DFT results

crystal; space group; case; method; remark; result; measured
trigonal Zn₂MgSSe₂; P3m1, trigonal; -; PBEsol; without LO-TO splitting; highest Γ-point phonon frequency 344 1/cm; -
beta′-ZnAg; -; -2.25% biaxial strain in the (001) plane, other dimensions held; PBE; doubtful; E_strain 10.42 meV/atom; -
orthorhombic Mo₃TaS₆Se₂; Imm2, orthorhombic; +2% uniaxial strain along [100], other dimensions held; PBE+D3(BJ); -; "E_strain 4.547 meV/atom; stress along the uniaxial loading direction (positive for tension) 3.914 GPa"; -
orthorhombic Cu₃Ni₃LiGe; Amm2, orthorhombic; -; PBEsol; -; volume per atom 11.2 A^3/atom; -
W2S3Se; P3m1; +3% uniaxial strain along [11-20], other dimensions held; PBE; -; average electron effective mass 0.42 m₀; -
BiSb; R3m; -; SCAN; -; frequency of the lowest Γ-point optical mode (negative values denote imaginary frequencies) 65.74 1/cm; -
monoclinic NiCo₂HfSi₄; Pm, monoclinic; -; SevenNet-0 (machine-learned potential); -; formation energy per atom -0.47 eV per atom; -
perovskite barium stannate; -; +0.75% uniaxial strain along [110]; rigid-ion Morse (force field); -; volume per atom 14.1 A^3/atom; unstrained BaSnO3 (Pm-3m): volume 13.87 Å³/atom (diffraction)
tetragonal ZnMgO₂; P4̄m2, tetragonal; -3% biaxial strain in the (001) plane; GW (G0W0@PBE); -; computed E_g^dir 3.865 eV; ZnMgO2 (alloy, P63mc): band gap 4.5 eV (film)
trigonal barium iodide (BaI₂); P3̄m1, trigonal; -; HSE06@PBE; -; computed E_g^dir 4.794 eV; -
rock-salt zinc oxide; Fm3̄m, cubic; -; PBEsol; -; formation energy per atom -1.38 eV per atom; ZnO (zincite, P63mc): formation enthalpy -348.3 kJ/mol, or -1.805 eV/atom (298 K)
rhombohedral ZnCdSi₂O₆; R3, rhombohedral; -; PBEsol; -; formation energy per atom -2.17 eV per atom; -